Computed values

At the SCAN level, Ti3HfGe4 (Pmmm, #47) (remark: doubtful: it includes the strain energy of another functional's geometry) shows a formation energy of -0.53 eV per atom.
According to HSE06 hybrid DFT, Ir2Ru3Sc6 (Immm, #71) has a density of states within about 0.4 eV of the Fermi level of 0.432 states/eV per atom.
At the PET-OMat-S (machine-learned potential) level, NbTaVN3 (P3m1, #156) shows a shear modulus (Hill average) of 96.53 GPa, a Young's modulus (Hill average) of 259.8 GPa, an elastic constant C11 of 411.1 GPa, an elastic constant C12 of 188.7 GPa, an elastic constant C13 of 245.1 GPa and an elastic constant C33 of 342.2 GPa.
At the HSE06 hybrid DFT level, CuEuSBr (P4/nmm, #129) shows a net magnetic moment of 1.75 μB per atom.
At the SevenNet-l3i5 (machine-learned potential) level, MnPt (P4/mmm, #123) ([100] axis strained uniaxially by +1.5%) shows a volume of 15.3 Å³ per atom. When unstrained MnPt (P4/mmm) is measured, the volume is 13.79 Å³/atom (diffraction).
According to PET-MAD-S 1.6 (machine-learned potential), Sr4SnS5 (I4/m) has a bulk modulus of 54 GPa.
According to r2SCAN meta-GGA, Fe7Ni3 (C2/m) (remark: doubtful: it includes the strain energy of another functional's geometry) has a formation energy of 0.03 eV per atom.
At the DFT (PBEsol) level, Sn2Li4Ba2SeS5Te2 (Cm, #8) shows a formation energy of -1.15 eV per atom.
According to HSE06 hybrid DFT, PtNi7Ge4 (P-3m1) has a volume of 11.9 Å³ per atom.
At the HSEsol level, NiO (Fm-3m, #225) (ferromagnetic (001) planes stacked antiferromagnetically) shows a net magnetic moment of 0.00 μB per atom.
At the LMBJ level, Zn4CdMgO6 (P3, #143) ((0001) biaxial strain, ε = +3%) shows a computed band gap of 2.87 eV.
According to SevenNet-0 (machine-learned potential), 9R-BaGeO3 has a formation energy of -2.22 eV per atom.
At the DFT-LDA level, Mg3ZnO4 (Pmmm) shows a volume of 9.2 Å³ per atom.
At the r2SCAN+rVV10+SOC level, SnMo6Si (P4/mmm, #123) shows a density of states within about 0.2 eV of the Fermi level of 0.766 states/eV per atom.
According to MACE-MPA-0 (machine-learned potential), InCuMg2Se4 (P1, #1) (Cm ordering, 54% unlike pairs) has an energy relative to the Cm order with 46% unlike pairs of 17.98 meV/atom.
According to rev-vdW-DF2, Sn3TiS8 (P3m1, #156) ([1-100] axis strained uniaxially by -2%) has a volume of 22.1 Å³ per atom.
According to SevenNet-l3i5 (machine-learned potential), PdSi3P4 (I-42m) has a bulk modulus of 86 GPa.
According to MACE-MPA-0 (machine-learned potential), Pd2PtCuCo2Si6 (Pm, #6) (remark: without LO-TO splitting) has a highest zone-center phonon frequency of 395 cm⁻¹.
At the r2SCAN meta-GGA level, AlIn4Ti5 (P4/mmm, #123) shows a density of 6.552 g/cm³, a mean distance to the nearest neighbour of 2.908 Å, a lattice constant a of 2.947 Å, a lattice constant c of 21.18 Å and a mean distance from the Al site to its 12 nearest neighbours of 2.860 Å.
According to r2SCAN+D3(BJ), TiNb3S4Se4 (P3m1) (at 1.5 GPa) has a spin polarisation near the Fermi level of -35.19 % and a largest spin moment on one atom of 0.531 μB.
At the LDA (VWN)+U level, MnAs2O6 (P-31m) (spins parallel) shows a net magnetic moment of 0.56 μB per atom.
According to r2SCAN meta-GGA, Cr2Ta3 (I4/mmm, #139) ((001) biaxial strain, ε = +2.4%) has a density of states within about 0.2 eV of the Fermi level of 1.108 states/eV per atom, an energy relative to the unstrained cell of 18.96 meV/atom and a mean in-plane stress, positive in tension of 8.101 GPa.
At the DFT (PBEsol) level, Ti4NO (I4_1md, #109) shows a lattice constant a of 6.938 Å, a lattice constant c of 5.974 Å, a density of 5.117 g/cm³ and a mean distance to the nearest neighbour of 2.045 Å.
At the r2SCAN meta-GGA level, Pt4Co (I4/mmm, #139) (spin-polarized, FM) shows a net magnetic moment of 0.69 μB per atom.